Nb$_8$Ru(101) slab in I4/mmm, film 6.1 angstroms in thickness
functional: r²SCAN+SOC
work function: 3.6 eV

ordered Cd$_{0.25}$Zn$_{0.75}$O in Pmn2$_1$
functional: HSE06
calculated widest gap in the density of states around E$_F$: 1.999 eV
calculated energy gap between occupied and unoccupied states: 1.999 eV
measured: Cd0.25Zn0.75O (alloy, P63mc): band gap = 2.46 eV (film, near-band-edge luminescence)